Simulation summary

compound, space group, system, experimental value, theory, remark, result
tetragonal ordered Ni₃Ga₀.₅Al₀.₅, "P4/mmm, #123", at p = 4.5 GPa, -, DFT (PBEsol), -, change in volume -2.072 %
willemite-II trisilicon tetranitride, -, -, -, SevenNet-l3i5+D3(BJ) (machine-learned potential), -, energy relative to the P63/m structure 68.37 meV/atom
CsCl-type potassium iodide, -, -, KI (Fm-3m): volume = 44.09 Å³/atom (diffraction), DFT (r2SCAN), -, volume 39.6 Å³/atom
cubic RbHgF₃, "Pm-3m, #221", +3% biaxial strain parallel to (001), -, HSE06@PBE, -, computed band gap 2.39 eV
ordered inverse spinel dimagnesium titanate, -, -4.5% biaxial strain parallel to (001), -, AM05, -, mean electron effective mass 3.32 m_e
cubic Li₂AuSn, "F-43m, #216", -, -, DFT (PBEsol), -, lowest optical phonon at the zone centre (negative if imaginary) 116.3 cm⁻¹
In2AlSb3, P3m1, -2% uniaxial strain along [11-20], -, LAK, -, "energy relative to the unstrained cell 3.039 meV/atom; uniaxial stress, positive in tension -1.369 GPa"
Pb4Al2TaNbO12, I4/mmm, -, -, MACE-MPA-0 (machine-learned potential), -, volume 12.8 Å³/atom
tetragonal CoZrP₂, "P4/nmm, #129", -, -, MACE-MPA-0 (machine-learned potential), without LO-TO splitting, highest zone-center phonon frequency 360 cm-1
monoclinic Cs₄V₂S₅, "Cm, #8", -, -, optB88-vdW, doubtful, density of states within about 0.4 eV of the Fermi level 0.371 states/eV per atom; spin polarisation near the Fermi level 84.93 %
monoclinic CsFe₂P₆O₁₈, "Cm, #8", -, -, PBE+U, -, lattice constant a 10.54 Å; lattice constant b 13.59 Å; lattice constant c 6.440 Å; β of the conventional cell 112.6 °
MgZnO2, R3m, +2.4% biaxial strain in the (0001) plane, -, DFT (r2SCAN), -, static dielectric constant 7.6